crystal; space group; system; functional; result; lab value
Ga4S3Se; Cm; 2D sheet, 2 ML; PBE+D3(BJ); theoretical bandgap 1.79 eV; -
AsGa3P2; Cmc2_1; -; GW (G0W0 from PBE); theoretical bandgap 1.84 eV; -
CoGe; Pm-3m; -; PBEsol; theoretical bandgap 0.00 eV; CoGe (P213): band gap = 0 eV (metallic, no gap)
MgP2Sn; P3m1; O atom occupying a P lattice site (next to 1 Mg and 3 Sn), site fraction 1/18; HSE06+D3(BJ); "theoretical energy of the lowest unoccupied state relative to the highest occupied state 0.000 eV; cell spin magnetic moment 1 μ_B; maximum spin magnetic moment on a single atom 0.060 μ_B"; -